DFT results

When CaCdO2 (space group P4/mmm) is calculated with PBE, the mean atomic volume is 13.8 A^3/atom. We ran PBE+D3(BJ) on InNbS4 (space group P-6m2) and found that its mean atomic volume is 20.0 A^3/atom. We ran r2SCAN on ordered Ni2Ge0.5Sn0.5 (space group P-6m2) and found that its mean atomic volume is 12.6 A^3/atom. When Cd2SSe (space group P3m1) (at 10 GPa) is calculated with PBE, the mean atomic volume is 23.4 A^3/atom. We ran PBEsol on Cs3Bi2 (space group C2/c) (+1% uniaxial strain along [100]) and found that its mean atomic volume is 49.8 A^3/atom. As measured, unstrained Cs3Bi2 (C2/c) has a volume of 50.91 Å³/atom (293 K, diffraction). We ran PET-OMAD-S (machine-learned potential) on ordered GeHf0.5Zr0.5O3 (space group R3m) (P = 6 GPa) and found that its mean atomic volume is 13.3 A^3/atom. When MnFeGa4O8 (space group F-43m) (P = 9 GPa) is calculated with SevenNet-0 (machine-learned potential), the mean atomic volume is 10.6 A^3/atom. When MnFeCo (space group P3m1) (+1.6% [11-20] uniaxial strain) is calculated with MEAM (force field), the mean atomic volume is 11.7 A^3/atom. When ScIn2AlO6 (space group R3) is calculated with PBE, the mean atomic volume is 11.8 A^3/atom. When ordered Zr0.5Ti0.5O2 (space group Cmmm) (-1.5% [001] uniaxial strain) is calculated with PBEsol, the mean atomic volume is 11.5 A^3/atom. We ran SevenNet-0 (machine-learned potential) on ordered Mg0.25Zn0.75S (space group R3m) and found that its mean atomic volume is 20.9 A^3/atom. When ordered In0.75Ga0.25 (space group Cmmm) (ε_biax = -4.5% in the (100) plane) is calculated with PBEsol, the mean atomic volume is 23.2 A^3/atom. We ran MACE-MPA-0 (machine-learned potential) on Ti4NbN5 (space group R-3m) and found that its mean atomic volume is 9.8 A^3/atom. We ran SevenNet-l3i5 (machine-learned potential) on diniobium pentoxide (Nb2O5) (space group Pmmn) (ε_biax = -1.2% in the (001) plane) and found that its mean atomic volume is 14.5 A^3/atom. In experiments on unstrained Nb2O5 (C2/c), the volume is 11.91 Å³/atom (diffraction). When CsCrP2Se7 (space group C2) (+1% [100] uniaxial strain) is calculated with PBE, the mean atomic volume is 31.9 A^3/atom. When Fe7Co6Ni (space group P2/m) (ε_biax = -1% in the (001) plane) is calculated with MEAM (force field), the mean atomic volume is 11.6 A^3/atom. When Mo2VN3 (space group Pmn2_1) is calculated with PET-OMat-S (machine-learned potential), the mean atomic volume is 9.7 A^3/atom. We ran PBE on Mg2CdZnO4 (space group P4mm) and found that its mean atomic volume is 11.0 A^3/atom. When MgPb (space group P4/mmm) (ε_biax = +2.4% in the (001) plane) is calculated with LDA, the mean atomic volume is 24.6 A^3/atom. We ran MACE-MPA-0 (machine-learned potential) on double perovskite LiLa2RuO6 (+0.75% [010] uniaxial strain) (remark: not the ground state) and found that its mean atomic volume is 12.6 A^3/atom. Experimentally, unstrained LiLa2RuO6 (P21/c) has a volume of 12.20 Å³/atom (diffraction). When PdCoSe2 (space group R-3m) (-1.2% biaxial strain in the (0001) plane) is calculated with PBE, the mean atomic volume is 18.3 A^3/atom. When Nb2CSn MAX phase is calculated with PBE, the mean atomic volume is 16.1 A^3/atom. When ordered Ta2.5Nb0.5Sb (space group P-4m2) (ε_biax = +2% in the (001) plane) is calculated with LAK, the mean atomic volume is 19.6 A^3/atom. We ran PET-OMat-S (machine-learned potential) on Li2MgTl (space group Fm-3m) and found that its mean atomic volume is 19.2 A^3/atom. Measurements on Li2MgTl (Fm-3m) find a volume of 19.68 Å³/atom (diffraction). We ran PBE on HfTaN2 (space group P-6m2) and found that its mean atomic volume is 11.4 A^3/atom. When Pb5C3Ge2 (space group P3m1) (P = 3 GPa) is calculated with rev-vdW-DF2, the mean atomic volume is 23.2 A^3/atom. We ran WC on CsRbSCl6 (space group P4_2/mmc) and found that its mean atomic volume is 27.6 A^3/atom. We ran LDA on InGa2Al3N6 (space group Cm) (P = 16 GPa) and found that its mean atomic volume is 10.5 A^3/atom. When hexagonal InGaO3 (space group P6_3/mmc) (+1.5% [0001] uniaxial strain) is calculated with PBEsol, the mean atomic volume is 11.6 A^3/atom. Measurements on unstrained InGaO3 (P63/mmc) find a volume of 11.42 Å³/atom (diffraction). We ran SevenNet-0 (machine-learned potential) on Ge3Si11 (space group Imm2) (+1.5% [100] uniaxial strain) and found that its mean atomic volume is 21.2 A^3/atom. We ran PBE on magnesium aluminium oxide (MgAl2O4) (space group R3m) (ε_biax = -1.5% in the (0001) plane) and found that its mean atomic volume is 9.5 A^3/atom. In experiments on unstrained MgAl2O4 (Fd-3m), the volume is 9.87 Å³/atom (diffraction). When CdZn3S3Se (space group P3m1) is calculated with PBEsol, the mean atomic volume is 21.3 A^3/atom.